DFT results

HSE06@PBE gives Al1 Ga3 P4 (P3m1, No. 156) a calculated minimum direct band gap of 2.300 eV.
AM05 gives Hf1 O6 Pb2 Zr1 (P4/mmm, No. 123) (at a pressure of 16 GPa) a calculated minimum direct band gap of 2.403 eV.
Experimentally, Ga2S3 (Cc) has a band gap of 3.2 eV. SCAN predicts that monoclinic Ga2S3 (Cc, No. 9) has a calculated minimum direct band gap of 1.962 eV.
DFT-LDA predicts that MgCdZn2O4 (P3m1) has a calculated minimum direct band gap of 0.499 eV.
HSE gives Bi4Se3Te3 (Pm) (+1.5% biaxial strain in the (001) plane, other dimensions held) a calculated minimum direct band gap of 1.166 eV.
Measurements on CdS (sphalerite, F-43m) at ambient pressure find a band gap of 2.42 eV (298 K). GGA-PBE gives hawleyite (CdS) (at a pressure of 3 GPa) a calculated minimum direct band gap of 1.147 eV.
When unstrained ZnS (4H, P63mc) is measured, the band gap is 3.85 eV. r²SCAN gives 4H-ZnS (P63mc) (+1.5% biaxial strain in the (0001) plane, other dimensions held) a calculated minimum direct band gap of 2.630 eV.
When Al1 In3 P4 (alloy, P63mc) is measured, the band gap is 2.05 eV (nanostructure, 300 K, cathodoluminescence). GW (G0W0@PBEsol) gives Al1 In3 P4 (P-4m2, No. 115) (constrained to the Ga3AlP4 lattice) a calculated minimum direct band gap of 2.025 eV.